Simulation summary

compound & symmetry & system & expt. & method & result \\
\hline
NaInS$_{2}$ & R-3m & temperature: 300, mass of: In, mass: 45.0 & - & Boltzmann equation in r2SCAN, with In's mass set to 45 & orientation-averaged phonon thermal conductivity at 300 K from the Boltzmann transport equation using r²SCAN and a modified mass for one element 3.73 W/mK; lattice thermal conductivity along the most conductive direction at 300 K (BTE, r2SCAN, atomic mass of one element changed) 4.49 W/mK; lowest directional κ$_{L}$ at 300 K (r2SCAN, phonon BTE, mass of one element altered) 2.20 W/mK; r2SCAN-BTE phonon thermal conductivity anisotropy factor (highest/lowest direction) at 300 K after changing the atomic mass of one element 2.04; isotopically pure average lattice thermal conductivity at 300 K (r2SCAN, BTE, one element's mass changed) 3.74 W/mK; average frequency-normalised phonon broadening at 300 K from Boltzmann transport in r2SCAN with a modified mass for one element 2.9 % \\
MoSeBr & F-43m & - & - & optB86b-vdW & magnetization M 0.0 μB/atom \\
Sc$_{2}$CoSi & Fm-3m & - & - & DFT (r2SCAN) & max. atomic moment 1.71 Bohr magnetons; magnetisation μ$_{0M}$ 0.00 T; absolute DOS spin polarization at E$_{F}$ 0.0 %; lowest energy among non-FM spin configurations, referenced to FM -6 meV per magnetic atom \\
Mg$_{2}$FeRuB$_{2}$ & F222 & - & - & DFT (r2SCAN) & max. atomic moment 1.49 Bohr magnetons; magnetisation μ$_{0M}$ 0.00 T; absolute DOS spin polarization at E$_{F}$ 0.0 %; lowest energy among non-FM spin configurations, referenced to FM -77 meV per magnetic atom \\
AlWO$_{4}$ & C2/m & - & - & time-dependent r2SCAN & energy loss at the strongest EEL peak by time-dependent density functional theory 27.2 eV \\
Re2AlSi & P4mm & - & - & DFT (PBEsol) & logarithmically averaged phonon energy ħω_log 17.5 meV; clean-limit London penetration depth 59 nm; ξ$_{0}$ (clean limit) 559 nm; electron–phonon coupling constant times mean square phonon energy 231 meV² \\
RbHClF & Ima2 & - & - & DFT (r2SCAN) & mean atomic volume 22 Å³/atom \\
Cs$_{2}$Mg$_{3}$W$_{4}$O$_{16}$ & I-42d & - & - & DFT (r2SCAN) & magnetization M 0.0 μB/atom \\
Na$_{4}$TiSe$_{4}$ & Pnma & - & - & r2SCAN+rVV10 & magnetization M 0.0 μB/atom \\
CsSnIBr2 & P4/mbm & - & - & G0W0@r2SCAN (with r2SCAN's spin-orbit coupling added) & theoretical direct QP gap (G₀W₀+SOC) 1.31 eV; smallest vertical gap minus band gap by single-shot GW including spin-orbit effects 0.00 eV \\
Cu$_{4}$H & Pm-3m & - & - & DFT (r2SCAN) & heat of formation 0.1 eV/atom \\
NaPtSb & F-43m & - & - & r2SCAN, for the best-conducting or the mean polarisation & energy of the first plasmon for the polarisation of highest conductivity or averaged over polarisations 12.30 eV \\
ScTeI & Pmmn & - & - & r2SCAN+D4 & ρ 4.85 g/cm³; energy relative to the most stable decomposition products 5 meV per atom \\
ordered Ba$_{0.5}$Ca$_{0.5}$Ni$_{2}$P$_{2}$ & P4/mmm & - & - & DFT (r2SCAN) & heat of formation -0.9 eV/atom \\
RbKTe & P4/nmm & - & - & DD-RSH-CAM with spin-orbit coupling & theoretical excess of the smallest direct bandgap over the fundamental bandgap at the DD-RSH-CAM level 0.00 eV \\
Ti$_{2}$CN & R-3m & - & - & DFT (PBEsol) & theoretical band-gap energy 0.0 eV \\
TlBa2BiS4 & Cm & - & - & r2SCAN+rVV10 & electron band mass 0.31 m_0 \\
Y2Ru3Ga & R-3m & - & - & DFT (r2SCAN) & heat of formation -0.5 eV/atom \\
ThGeH & Cmcm & - & - & DFT (r2SCAN) & ρ 9.80 g/cm³; energy relative to the most stable decomposition products -9 meV per atom; E$_{coh}$ per atom 4.76 eV/atom; density of states at the Fermi energy 0.43 per eV per atom \\
ordered K$_{0.5}$Na$_{2.5}$TeF & P4/mmm & - & - & DFT (r2SCAN) & ρ 3.38 g/cm³; energy relative to the most stable decomposition products 38 meV per atom; E$_{coh}$ per atom 3.10 eV/atom \\
AgAlSn2P4 & I-4 & - & - & r2SCAN+rVV10 with independent particles and HSE06's gap & independent-particle electronic dielectric constant 10.77; polarization anisotropy of the absorption onset 0.18 eV; abs. coeff. (589 nm) 11.81 per μm \\
NaAgF4 & C2/m & - & - & HSE06, on the structure from r2SCAN, of the electrons alone, at long wavelengths & Δn (HSE06) 0.289; refractive index n (HSE06) 1.579 \\
Na$_{3}$BP$_{2}$ & P2$_{1}$/c & - & volume = 23.12 Å³/atom (diffraction) & DFT (r2SCAN) & mean atomic volume 23 Å³/atom \\
CsNiCl3-type cesium cadmium tribromide & - & - & - & r2SCAN+rVV10 & static dielectric constant ε$_{0}$ 8 \\
RaAu & Cmcm & wavelength: 633, thickness: 10 & - & PBEsol, from the optical spectrum & intraband plasma energy ħω_p 4.34 eV \\
LaPt2Au3 & P6/mmm & - & - & DFT (r2SCAN) & ρ 15.51 g/cm³; energy relative to the most stable decomposition products 72 meV per atom; E$_{coh}$ per atom 4.89 eV/atom; density of states at the Fermi energy 0.22 per eV per atom \\
SrAuSb & P6$_{3}$/mmc & - & - & r2SCAN+rVV10 & ρ 8.12 g/cm³; energy relative to the most stable decomposition products -133 meV per atom; E$_{coh}$ per atom 3.85 eV/atom; density of states at the Fermi energy 0.028 per eV per atom \\
PbGaCl$_{3}$ & R3c & - & - & r2SCAN, averaged at 300 K & average hole effective mass 3.35 m_0 \\
CeZnAsN & P4/nmm & - & - & DFT (r2SCAN) & heat of formation -1.1 eV/atom \\
CaZrB$_{4}$ & P6/mmm & - & - & DFT (PBEsol) & magnetization M 0.0 μB/atom \\
Ag2Cu3AuI6 & P-4m2 & - & - & optB86b-vdW & heat of formation 0.0 eV/atom \\
Mg3SbBr3 & Pm-3m & - & - & r2SCAN+rVV10 & mean atomic volume 26 Å³/atom \\